DFT results

According to DFT-HSE06, PbZn4SSe4 (space group I-4m2) has a ΔH$_f$ of -0.74 eV per atom.
At the r²SCAN+SOC level, TiNb2Ru5Al2 (space group P4/mmm) shows a ΔH$_f$ of -0.64 eV per atom.
At the DFT-PBEsol level, TiNbGeC (space group #187) shows a ΔH$_f$ of -0.77 eV per atom.
According to PET-OMAD-S (machine-learned potential), NaTlSSe (space group #24) has a ΔH$_f$ of -0.53 eV per atom.
At the TM level, MgNbRh$_2$ (space group #123) shows a ΔH$_f$ of -0.46 eV per atom.
Experimentally, BiSeI (Pnma) has a formation enthalpy of -103 kJ/mol (at 298 K, by electromotive force measurements). At the PET-OMAD-S+D3(BJ) (machine-learned potential) level, BiSeI (bismuth selenoiodide) (space group #12) shows a ΔH$_f$ of -0.60 eV per atom.
According to TM, Y2AgAuTe (space group P-6m2) has a ΔH$_f$ of -0.74 eV per atom.
According to vdW-DF-cx, Ge$_4$As$_7$N (space group #146) (remark: doubtful: it includes the strain energy of another functional's geometry) has a ΔH$_f$ of 0.19 eV per atom.
According to rev-vdW-DF2, InGa5AlSb7 (space group R3m) (remark: doubtful: it includes the strain energy of another functional's geometry) has a ΔH$_f$ of -0.11 eV per atom.
According to DFT (LDA), WS$_3$ (tungsten trisulfide) (space group #74) (remark: doubtful: it includes the strain energy of another functional's geometry) has a ΔH$_f$ of -0.43 eV per atom.
According to DFT-HSE06, WIr$_2$Cu (space group #139) (remark: doubtful: it includes the strain energy of another functional's geometry) has a ΔH$_f$ of -0.21 eV per atom.
According to PBEsol+D3(BJ), GaGeSb (space group #166) (remark: doubtful: it includes the strain energy of another functional's geometry) has a ΔH$_f$ of 0.04 eV per atom.
According to DFT-r2SCAN, ordered Cd$_2$SnSe$_{0.5}$Te$_{2.5}$ (space group #156) has a ΔH$_f$ of -0.39 eV per atom.
According to rev-vdW-DF2, ScWN$_3$ (space group #26) (remark: doubtful: it includes the strain energy of another functional's geometry) has a ΔH$_f$ of -0.99 eV per atom.
According to DFT (LDA), ordered PbS$_{0.5}$Se$_{0.25}$Te$_{0.25}$ (space group #160) (remark: doubtful: it includes the strain energy of another functional's geometry) has a ΔH$_f$ of -0.53 eV per atom.
According to PBEsol+D3(BJ)-ATM, Mg$_2$Sc$_2$N$_2$SO (space group #139) has a ΔH$_f$ of -1.93 eV per atom.
According to DFT-HSE06, RbCuO (space group #139) (remark: doubtful: it includes the strain energy of another functional's geometry) has a ΔH$_f$ of -0.98 eV per atom.
According to SevenNet-l3i5 (machine-learned potential), ZrRuCuZn (space group #47) (remark: doubtful: it relaxed to a cell whose proportions differ from the given one's by over 8%) has a ΔH$_f$ of -0.24 eV per atom.
According to LAK, Ca$_2$Au$_3$Si (space group #25) (remark: doubtful: it includes the strain energy of another functional's geometry) has a ΔH$_f$ of -0.66 eV per atom.
According to PET-OMat-S+D3(BJ) (machine-learned potential), Li$_2$HgGeS$_2$Se$_2$ (space group #5) has a ΔH$_f$ of -0.75 eV per atom.
At the BEEF-vdW level, Y$_3$C$_2$ (space group #166) shows a ΔH$_f$ of -0.36 eV per atom.
According to r²SCAN+SOC, ordered Zr$_{1.5}$Ti$_{0.5}$BiAs (space group #156) has a ΔH$_f$ of -0.89 eV per atom.
At the r²SCAN+rVV10 level, HfZnNi (space group I4mm) shows a ΔH$_f$ of -0.27 eV per atom.
At the DFT-r2SCAN level, CaHfNi$_2$ (space group #123) shows a ΔH$_f$ of -0.26 eV per atom.